First-principles data

## Ag3Rh (No. 194)
DFT (r2SCAN) results
ρ(300 K): 11.7 uOhm cm

## Cu2GeO3 (No. 44)
DFT (PBEsol) results
mean atomic volume: 11.7 A^3/atom

## Cd5ZnSSe5 (R3)
r2SCAN0 results
mean atomic volume: 26.9 A^3/atom

## In3AlAs2Sb2 (No. 156), under uniaxial strain of -2% in the [0001] direction
PET-OMAD-S (machine-learned potential) results
E_strained − E_unstrained: 3.200 meV/atom
uniaxial stress (tension positive): -1.690 GPa

## Sn3S2Se4 (No. 156), under uniaxial strain of -0.5% in the [0001] direction
r2SCAN+D3(BJ) results
E_strained − E_unstrained: 0.055 meV/atom
uniaxial stress (tension positive): -0.134 GPa

## MgSiO3 (No. 155)
DFT (PBEsol) results
remark: without LO-TO splitting
highest-frequency Γ mode without LO–TO splitting: 816 cm^-1
experiment: MgSiO3 (R-3): highest zone-centre phonon 802 cm⁻¹ (powder, 293 K, Raman spectroscopy)

## HfTiSn2C4 (No. 156)
optB86b-vdW results
remark: doubtful: it includes the strain energy of another functional's geometry
ΔE_f: 0.28 eV/atom

## BeCdZn2Te4 (No. 8)
DFT (r2SCAN) results
calculated electronic band gap: 1.87 eV

## VPb2Br6 (No. 12)
r2SCAN+rVV10 results
reciprocal of the direction-averaged inverse hole effective mass: 1.776 m₀
largest local spin magnetic moment μ_spin: 2.688 μ_B

## SrMg (Pm-3m)
hybrid DFT (HSE06) results
DOS near E_F (about ±0.2 eV): 0.719 states/eV per atom
Fermi-surface average of v_F: 6.154 10⁵ m/s

## Sr2CuO2Cl (No. 166)
DFT (PBEsol) results
C33: 84.68 GPa
C44: 17.21 GPa
ν_VRH: 0.340
polycrystalline longitudinal sound velocity: 4.502 km s⁻¹
shear sound speed (polycrystalline): 2.215 km s⁻¹
θ_D^el: 268.9 K

## CdZn4S4Se (No. 44)
PET-OMat-S (machine-learned potential) results
Hill shear modulus: 28.27 GPa
Hill Young's modulus E_H: 73.70 GPa
ν_VRH: 0.303
polycrystalline longitudinal sound velocity: 4.776 km s⁻¹
shear sound speed (polycrystalline): 2.537 km s⁻¹
θ_D^el: 301.4 K

## HfCoPt2 (No. 123)
r2SCAN+rVV10 results
DOS near E_F (about ±0.4 eV): 0.379 states/eV per atom
spin polarization ratio near the Fermi energy: -55.94 %
largest local spin magnetic moment μ_spin: 1.311 μ_B

## SnGe4C (No. 119), at 3 gigapascals
PBEsol+D3 results
DOS near E_F (about ±0.2 eV): 0.239 states/eV per atom

## RbInSe (Cmcm), -1% uniaxial strain along [010]
DFT (PBEsol) results
calculated electronic band gap: 0.00 eV

## LiMoOsAl (F-43m)
DFT (LDA) results
ΔE_f: -0.32 eV/atom

## WFe3 (No. 221)
DFT (r2SCAN) results
total magnetic moment per atom: 0.98 μB per atom

## MgNb2Ir3 (No. 123)
PET-OMat-S (machine-learned potential) results
remark: without LO-TO splitting
highest-frequency Γ mode without LO–TO splitting: 309 cm^-1

## HfTiAsP (No. 186)
DFT (r2SCAN) results
ΔE_f: -1.30 eV/atom

## CaAgIn2 (Cmcm)
hybrid DFT (HSE06) results
mean atomic volume: 24.5 A^3/atom

## ScCuSnS3 (Cmc21)
hybrid DFT (HSE06) results
mean atomic volume: 20.5 A^3/atom

## WMoRu3Rh3 (No. 38)
DFT (r2SCAN) results
mean atomic volume: 14.0 A^3/atom

## HfPtAg (No. 107)
DFT (PBEsol) results
ΔE_f: -0.68 eV/atom

## Li2Ga2Se3Te (No. 5)
PET-OMat-S (machine-learned potential) results
min. optical phonon freq. at Γ (imag. as negative): 62.99 cm^-1